## AgTe in P-42_1m, no. 113
r2SCAN+D4 results
theoretical density: 7.47 g cm⁻³
E_compound − E_competing phases: 83 meV per atom
electronic density of states at the Fermi level N(E_F): 0.23 per eV per atom
experiment: AgTe (empressite, Pnma): density = 7.51 g/cm³ (natural massive mineral)

## Tl8Mo3O20(SeO4) in P1, no. 1
r2SCAN meta-GGA results
net magnetic moment μ: 0.00 μ_B/atom

## MgMn8Al5S in I4/mmm, no. 139
r2SCAN meta-GGA results
average volume per atom: 14.5 A^3/atom

## Ca2HfGeO6 in P2_1/c, no. 14
HSE06 hybrid DFT results
calculated minimum direct band gap: 6.40 eV
calculated band gap with SOC: 6.27 eV

## LaDy5Al6O18 (100) in Pmc2_1, no. 26
r2SCAN meta-GGA results
E_surf: 1.80 J/m²

## CuMg4O5 in C2, no. 5
r2SCAN+U results
bulk modulus K: 166 GPa

## Ir4Zn2Al3 in I4/mmm, no. 139
r2SCAN meta-GGA results
net magnetic moment μ: 0.00 μ_B/atom

## zinc metavanadate in C2/m, no. 12
r2SCAN meta-GGA results
bulk modulus K: 31 GPa
experiment: ZnV2O6 (monoclinic ambient phase, C2/m): bulk modulus = 129 GPa (300 K, high-pressure synchrotron powder XRD)